## PSbSiZn in Cc, (001) biaxial strain, ε_∥ = +1.5%, ε_⊥ = 0
DFT-LDA results
computed band gap: 0.8 eV

## AgAuCl6 in R-3
PET-MAD-S 1.6 (machine-learned potential) results
elastic modulus C44: 14.98 GPa
Poisson's ratio (Voigt–Reuss–Hill average): 0.274
longitudinal wave speed c_L in a polycrystal: 2.859 km/s
polycrystalline shear wave velocity: 1.597 km/s
elastic-constant Debye temperature T_D: 182.8 K

## Bi3SbSe2Te4 in R3m, +1.5% uniaxial strain parallel to [1-100]
rVV10 results
energy relative to the unstrained structure: 1.100 meV/atom
uniaxial stress (tension positive): 0.715 GPa

## Co2FePb in Fm-3m, constrained to the FeCo2Ge lattice
DFT-LDA results
density of electronic states g(E) within roughly 0.2 eV on either side of the Fermi level: 1.629 states/eV per atom
average band velocity magnitude at E_F: 1.760 10⁵ m/s
DOS spin polarization near E_F: -72.38 %
maximum local spin moment: 2.324 μ_B

## C2CsCu in P4_2/mmc, -0.75% uniaxial strain parallel to [110]
r2SCAN meta-GGA results
lowest zone-center optical phonon frequency (negative if imaginary): 29.34 cm^-1
average ε_∞: 3.525
n_∞ (orientational average): 1.877

## perovskite potassium trifluoromagnesate
r2SCAN meta-GGA results
lowest zone-center optical phonon frequency (negative if imaginary): 165.6 cm^-1
average κ_L at 300 K: 7.768 W/m-K
directionally averaged lattice thermal conductivity at 300 K without isotope scattering: 7.840 W/m-K
expt.: thermal conductivity 10 W/(m K) (295 K)

## BHf2Te in R-3m
GGA-PBEsol results
V/N: 18 Å^3/atom

## BrCsO6Ti in P312, constrained to the CsTiO6I lattice
HSE06 hybrid DFT results
computed minimum direct energy gap: 2.573 eV

## Ba2MnO6Ta in Fm-3m
r2SCAN meta-GGA results
remark: not the ground state
V/N: 13 Å^3/atom

## O8Si3Sn in Cmmm
PET-OMAD-S (machine-learned potential) results
Hill shear modulus: 160.2 GPa
E_Hill: 397.9 GPa
Poisson's ratio (Voigt–Reuss–Hill average): 0.242
longitudinal wave speed c_L in a polycrystal: 9.549 km/s
polycrystalline shear wave velocity: 5.571 km/s
elastic-constant Debye temperature T_D: 888.6 K

## AgSr2 in Pnnm
HISS results
computed band gap: 0.0 eV

## Ga2GeIn in P4/mmm
HSE06 hybrid DFT results
formation energy from the elements: 0.2 eV/atom

## HfN2Nb in P6_3/mmc, constrained to the HfZrN2 lattice
LDA+SOC results
remark: doubtful
density of electronic states g(E) within roughly 0.2 eV on either side of the Fermi level: 0.579 states/eV per atom

## oxygen in Cmcm, at 3 GPa
DFT-LDA results
remark: without LO-TO splitting
highest optical phonon frequency at Γ: 1615 cm^-1

## tetragonal perovskite lead(II) titanate
GGA-PBEsol results
remark: doubtful: two programs disagree under PBEsol
Poisson's ratio (Voigt–Reuss–Hill average): 0.259
longitudinal wave speed c_L in a polycrystal: 4.245 km/s
expt.: Poisson's ratio 0.2 (tetragonal perovskite)

## AuIn3Sb4 in I-42m, constrained to the In3GaSb4 lattice
GGA-PBEsol results
lowest zone-center optical phonon frequency (negative if imaginary): 33.19 cm^-1